DFT results

According to rev-vdW-DF2, Pt (Fm-3m) has a DOS within ~0.2 eV of EF of 1.845 states/eV per atom, an average Fermi velocity of 4.160 10⁵ m/s, a Voigt–Reuss–Hill shear modulus of 65.27 GPa, an E_Hill of 180.9 GPa, an elastic modulus C11 of 330.0 GPa and an elastic modulus C12 of 232.7 GPa. Experiment gives it a shear modulus of 60.9 GPa (fcc, 298 K, annealed), a Young's modulus of 169 GPa (fcc, 293 K, dynamic), a C11 of 347 GPa (fcc) and a C12 of 245.8 GPa (single crystal, 300 K, inelastic X-ray scattering).
At the PBE level, beta-Sc shows a calculated Eg of 0.00 eV. As measured, Sc (phase not stated) has a band gap of 0 eV (metallic, no gap).
According to r2SCAN+D3(BJ), NbMo3C2N2 (P3m1) (+2.4% (0001) biaxial strain) has a DOS within ~0.2 eV of EF of 0.283 states/eV per atom, a strain energy Es of 25.07 meV atom⁻¹ and a direction-averaged in-plane stress σip (positive for tension) of 15.45 GPa.
At the PBEsol level, half-Heusler ZrCoBi (-1.5% [001] uniaxial strain, lateral dimensions fixed) shows an average distance from each atom to its closest neighbor of 2.645 angstrom, a min. Co–1NN distance of 2.645 angstrom and a longest Co–X distance (X = first-shell neighbor) of 2.645 angstrom.
According to rSCAN, potassium iodide (KI) (Pm-3m) (+0.8% (110) biaxial strain) has an electron effective mass of 0.30 mₑ. In the lab, unstrained KI (Fm-3m) shows an electron mass of 0.536 m_e (polaron mass, cyclotron resonance).
At the PBE level, indium copper oxide (InCuO) (Cmme) shows a cell volume per atom of 18.7 Å³/atom.
According to r²SCAN, Ge3SiO8 (C2) (-1% (001) biaxial strain) has a length of lattice vector a of 6.976 angstrom, a unit-cell parameter b of 6.968 angstrom, a c-axis lattice parameter of 7.052 angstrom, a mass per unit volume of 3.623 g/cm^3, an average distance from each atom to its closest neighbor of 1.694 angstrom and a min. Si–1NN distance of 1.621 angstrom.
At the MACE-MPA-0 (machine-learned potential) level, bismuth niobium telluride (BiNbTe2) (P-3m1) shows a cell volume per atom of 26.7 Å³/atom.
At the PBE+D3(BJ) level, VWSSe3 (P3m1) (+3% (0001) biaxial strain) shows a DOS within ~0.2 eV of EF of 0.205 states/eV per atom, a spin polarization near EF of -48.73 %, a largest local spin magnetic moment μ_spin of 0.870 Bohr magnetons, a strain energy Es of 21.70 meV atom⁻¹ and a direction-averaged in-plane stress σip (positive for tension) of 6.030 GPa.
At the r²SCAN level, the Fe-Pd-Pt-Ni compound Fe5Pd2PtNi2 (P4mm) shows a cell volume per atom of 12.8 Å³/atom.
According to rev-vdW-DF2, AlP2N3 (C2/m) (-0.5% (001) biaxial strain) has a length of lattice vector a of 13.59 angstrom, a unit-cell parameter b of 3.140 angstrom, a c-axis lattice parameter of 8.062 angstrom, a mass per unit volume of 2.987 g/cm^3, an average distance from each atom to its closest neighbor of 1.717 angstrom and a min. N–1NN distance of 1.659 angstrom.
According to PBEsol, scandium lead tantalum oxide (ScPb2TaO6) (Amm2) has a length of lattice vector a of 8.099 angstrom, a unit-cell parameter b of 5.765 angstrom, a c-axis lattice parameter of 5.839 angstrom, a mass per unit volume of 8.969 g/cm^3 and an average distance from each atom to its closest neighbor of 2.044 angstrom.
According to LDA, NaNbSeS (P-6m2) (uniaxial [0001] strain of -0.75%) has a cell volume per atom of 18.0 Å³/atom.
According to revPBE+D3(BJ), CuAu-ordered GaInSb2 (under 4 GPa) has a cell volume per atom of 29.3 Å³/atom.
At the LDA level, CaCNi3 (Pm-3m) shows a net magnetic moment μ of 0.00 μB/atom.
At the PBEsol level, the Fe-Co-Ni compound Fe6CoNi5 (P4/mmm) (+2% (001) biaxial strain) shows a cell volume per atom of 10.9 Å³/atom.
At the r²SCAN level, Hg3Zn3SeTe5 (P3m1) (+1.5% (0001) biaxial strain) shows a strain energy Es of 3.424 meV atom⁻¹ and a direction-averaged in-plane stress σip (positive for tension) of 1.197 GPa.
At the PET-OMAD-S (machine-learned potential) level, SiAs2 (Pa-3) (keeping the SiP2 lattice) shows a Voigt–Reuss–Hill shear modulus of 76.61 GPa, an E_Hill of 203.3 GPa, an elastic modulus C11 of 287.5 GPa, an elastic modulus C12 of 149.3 GPa, an elastic modulus C44 of 82.09 GPa and a Poisson's ratio (Hill) of 0.327.
At the SevenNet-0 (machine-learned potential) level, sodium silver niobium oxide (NaAgNb2O6) (R3) shows a lowest optical-branch frequency at the BZ center (negative for an imaginary mode) of 71.32 cm-1.
At the HSE06@PBE level, double perovskite Ca3WO6 shows a calculated direct gap Eg,dir of 5.149 eV.
According to WC, molybdenum phosphide (MoP) (P63/mmc) (starting prototype: NiAs) has a DOS within ~0.2 eV of EF of 0.420 states/eV per atom and an average Fermi velocity of 6.026 10⁵ m/s.
According to r²SCAN, manganese titanium vanadium oxide (Mn2TiVO6) (P-1) has a net magnetic moment μ of 0.00 μB/atom.
At the PBE level, dhcp Cu shows a cell volume per atom of 12.1 Å³/atom. In the lab, Cu (Fm-3m) shows a volume of 11.79 Å³/atom (293 K, diffraction).
At the PBEsol level, mercury cadmium selenide (HgCdSe2) (P3m1) (remark: without LO-TO splitting) shows an ω_max(Γ) of 181 cm-1.